Calculated properties

At the DFT (PBE) level, Ti2Nb2Ni2C [I-4m2, No. 119] shows a volume of 13.8 A^3/atom. According to MS2, alpha-Li3AlH6 (+1% uniaxial strain along [0001]) has a volume of 8.6 A^3/atom. Experiment gives unstrained Li3AlH6 (R-3) a volume of 8.94 Å³/atom (diffraction). According to DFT (PBE), MnFe2CoNi2 [P2/m] has a volume of 11.7 A^3/atom. According to PET-OMAD-S (machine-learned potential), LiNCO [R3m, No. 160] has a volume of 10.7 A^3/atom. At the MACE-MPA-0 (machine-learned potential) level, ordered Hf0.75Zr0.25O2 [P1, No. 1] (+1.5% biaxial strain in the (001) plane) shows a volume of 11.6 A^3/atom. At the SevenNet-l3i5 (machine-learned potential) level, AgPd2Sn [R3m] shows a volume of 17.4 A^3/atom. At the DFT (PBEsol) level, ordered Zr0.75Ti0.25O2 [P-4m2, No. 115] shows a volume of 10.8 A^3/atom. At the DFT-LDA level, NiO [R-3m, No. 166] shows a volume of 8.4 A^3/atom. In experiments on NiO (Fm-3m), the volume is 9.08 Å³/atom (diffraction).